Computed values

rock-salt NbN, fixed ZrN cell by PET-MAD-S 1.6 (machine-learned potential) -> arithmetic mean of the Voigt and Reuss shear moduli 50.50 GPa, Young's modulus (Voigt–Reuss–Hill average) 140.3 GPa, elastic stiffness coefficient c$_{11}$ 360.1 GPa, elastic stiffness coefficient c$_{12}$ 136.2 GPa, elastic stiffness coefficient c$_{44}$ 27.69 GPa, Poisson's ratio ν$_{H}$ in the Hill approximation 0.389; vs measured: unstrained NbN (Fm-3m): shear modulus = 165 GPa (Voigt average of elastic constants measured by neutron scattering), C11 = 608 GPa (295 K, neutron scattering), C12 = 134 GPa (295 K, neutron scattering), C44 = 117 GPa (295 K, neutron scattering), Poisson's ratio = 0.26 (sound velocity); unstrained NbN (cubic, Fm-3m): Young's modulus = 360 GPa (298 K)
TaMn$_{2}$ Laves phase, (0001) in-plane biaxial strain of +1.6% by WC -> D(E) averaged from about 0.4 eV below to about 0.4 eV above E$_{F}$ 1.447 states/eV per atom
CaRuO$_{2}$Se (#123), at 15 GPa by DFT (LDA) (remark: doubtful) -> net magnetic moment μ 0.00 μB/atom
PbSi$_{5}$N$_{8}$ (#166) by DFT-PBE (remark: doubtful) -> mean electronic dielectric constant ε$_{∞}$ 6.334
Ag$_{2}$CrSnO$_{5}$ (#1) by PBE+U -> largest atomic spin magnetic moment 2.180 μ_B
LaAgO$_{2}$ (#166), uniaxial [0001] strain of +1% by DFT-PBEsol -> frequency of the lowest Γ-point optical mode (negative values denote imaginary frequencies) 86.70 1/cm
BaCu$_{2}$PBr (#107) by PET-OMAD-S (machine-learned potential) -> formation enthalpy -0.77 eV/atom
InGaSSe, sheet, -1% biaxial strain in its plane by DFT-PBEsol -> CBM effective mass 0.22 m0
ZrTiP2Cl2, sheet, +2% biaxial strain in its plane by PET-OMAD-S (machine-learned potential) -> strain energy per atom 8.840 meV/atom, mean in-plane 2D stress (positive = tensile) 2.295 N/m
BaAu4Bi2 (R-3m) by DFT (r2SCAN) -> D(E) averaged from about 0.2 eV below to about 0.2 eV above E$_{F}$ 0.302 states/eV per atom
Li$_{6}$CdGa$_{5}$ (#156) by DFT-PBEsol (remark: doubtful) -> D(E) averaged from about 0.4 eV below to about 0.4 eV above E$_{F}$ 0.140 states/eV per atom
HfTe$_{2}$ (#164), uniaxial [1-100] strain of -4.5% by PBE+D3(BJ) -> volume per atom 27.8 Å³ per atom